DFT results

| compound | space group | system | experiment | method | volume per atom [A^3/atom] |
|---|---|---|---|---|---|
| cadmium lead telluride CdPbTe2 | No. 160 | - | - | HSE06 | 40.8 |
| ordered NiGa0.5Al0.5 | No. 194 | - | - | MACE-MPA-0 (machine-learned potential) | 13.1 |
| Cd2SnSiP4 | I-4 | +1.2% biaxial strain in the (110) plane | - | PBEsol | 23.3 |
| intermetallic SrLaAg2Ga2 | No. 164 | -1.2% uniaxial strain along [11-20] | - | r2SCAN | 25.3 |
| strontium iridium rhodium nitride Sr2IrRhN2 | No. 47 | - | - | PET-OMat-S (machine-learned potential) | 18.8 |
| L12 CrPt3 | - | +2.25% biaxial strain in the (110) plane | unstrained CrPt3 (Pm-3m): volume = 14.52 Å³/atom (diffraction) | AM05 | 14.7 |
| HgSn2Se2Te | P3m1 | - | - | PET-OMAD-S (machine-learned potential) | 26.4 |
| Ti3RePt2 | P4/mmm | - | - | OFR2 | 15.2 |
| CoGa | P213 | - | CoGa (Pm-3m): volume = 11.92 Å³/atom (diffraction) | r2SCAN | 12.3 |
| Au2HgCl3I | No. 1 | - | - | r2SCAN | 30.7 |
| LuTi2Co3 | P4/mmm | - | - | PBEsol | 13.9 |
| ordered Mg0.5Zn0.5O | No. 59 | at 8 GPa | - | PBEsol | 9.2 |
| intermetallic MgRuGa | No. 47 | +1.6% biaxial strain in the (100) plane | - | HSE06 | 18.3 |
| Pb3HgSTe3 | R3m | - | - | LDA | 28.6 |
| ordered GaP0.5As0.25Sb0.25 | No. 156 | +2% uniaxial strain along [1-100] | - | optB88-vdW | 24.6 |
| Fr2Ga2Bi2O | C2/m | - | - | HSE06 | 33.8 |